Computed values

MACE-MPA-0 (machine-learned potential) predicts that CePtSi2 in Cmcm, orthorhombic has a mean atomic volume of 19.0 A^3/atom. Experiment gives it a volume of 18.99 Å³/atom (diffraction). GGA-PBEsol predicts that CdCu2S4Sn in Fmm2, orthorhombic has a mean atomic volume of 20.8 A^3/atom. Tersoff (force field) gives Si7C in P-43m a mean atomic volume of 16.9 A^3/atom. PET-OMat-S (machine-learned potential) gives HfNi4P2 in P42/mnm, tetragonal a mean atomic volume of 12.1 A^3/atom.